First-principles data

PBE0@PBE predicts that rutile SnO2 [P42/mnm] has a calculated lowest direct band-gap energy E_dir of 3.502 eV. Measurements on it find a band gap of 3.8 eV (rutile, powder, UV-vis-NIR diffuse reflectance).
DFT-PBEsol gives the (110) facet of RhCo4 [I4/m] (7.9 Å film) a net spin moment of 1.54 μ_B/atom.
optB88-vdW gives a neutral O interstitial in SnSi2Ge3 [P3m1] (24-atom cell) a DOS near EF (about ±0.4 eV) of 0.074 states/eV per atom.
DFT (LDA) gives TiCoSi [Pnma] a formation energy from the elements of -0.86 eV/atom.